Calculated properties

DFT-r2SCAN gives a neutral Pd-site vacancy (V_Pd) (site 1 of 3) in ZrAl3-type Pd3Tl (32-atom cell, Pd-rich) a defect formation enthalpy ΔHf of 0.98 eV.

As measured, Sb2Te3 (R-3m) has a highest zone-centre phonon of 166.4 cm⁻¹ (Raman). MACE-MPA-0+D3(BJ) (machine-learned potential) gives Sb2Te3 in Pnma (remark: without LO-TO splitting) a highest-frequency Γ mode without LO–TO splitting of 157 cm-1.

DFT-PBEsol gives the (11-20) surface of NbCu in P63/mmc (4.0 Å film) an average nearest-neighbor distance of 2.435 Å, a slab thickness d between the centres of the outermost atoms of 3.223 Å and a shortest interatomic contact of 2.331 Å.

DFT-PBE gives LaRu2P2(101) surface in I4/mmm (3.8 Å film) an average nearest-neighbor distance of 2.425 Å, a slab thickness d between the centres of the outermost atoms of 2.358 Å and a shortest interatomic contact of 2.272 Å.

DFT-r2SCAN predicts that Se substituting for Te (Se_Te) in rocksalt lead telluride in Fm-3m (1 in 16) has an a-axis lattice constant of 6.517 Å, a mean dopant–neighbour distance over the 6 closest atoms of 3.174 Å and a ΔV/V (per-atom volumes) of -0.947 %.

vdW-DF predicts that a neutral O-site vacancy (V_O) (4-fold site) in Sr2ZrRuO6 in I4/m (30-atom cell) has a DOS within ~0.4 eV of EF of 0.323 states/eV per atom, a spin polarisation of the electronic states near the Fermi level of -72.97 %, a total magnetization of the cell of 6 Bohr magnetons and a maximum spin magnetic moment on a single atom of 1.771 Bohr magnetons.

SevenNet-l3i5+D3(BJ) (machine-learned potential) predicts that In6Te5S in Cm has a heat of formation of -0.32 eV/atom.

As measured, TaN (P-62m) has a volume of 11.34 Å³/atom (diffraction). PET-OMAD-S (machine-learned potential) gives tantalum nitride in P-62m a cell volume per atom of 11.2 Å³/atom.

DFT-r2SCAN predicts that In substituting for Si (site 2 of 2) in Si3CO8 in C2 (1 in 12) has a total magnetization of the cell of 1 Bohr magnetons and a maximum spin magnetic moment on a single atom of 0.191 Bohr magnetons.

DFT-PBE gives B1 scandium nitride(110) surface (6.4 Å film) a surface energy γ of 2.48 J m-2.

In the lab, ZrNi2 (Fd-3m) shows a = 6.902 Å (C15, X-ray diffraction). DFT-PBEsol predicts that cubic Laves phase ZrNi2 has an a-axis lattice constant of 6.872 Å.

optB88-vdW predicts that SrCu2Sb2(100) surface in P4/nmm (4.5 Å film) has an electron work function of 4.00 eV.